Crystal & Symmetry & System & observed & Functional & Volume [Å³/atom] \\
\hline
AuGa₂ intermetallic & Fm-3m, cubic & - & volume = 18.57 Å³/atom (diffraction) & PET-MAD-S 1.6 (machine-learned potential) & 18.8 \\
sinoite (disilicon dinitride oxide) & - & at 8 GPa & Si2N2O (Cmc21) at ambient pressure: volume = 11.70 Å³/atom (diffraction) & PET-OMAD-S (machine-learned potential) & 11.1 \\
Au2PdSn & P-6m2 & - & - & AM05 & 20.2 \\
TiWGe & R3m & - & - & r²SCAN+rVV10 & 15.8 \\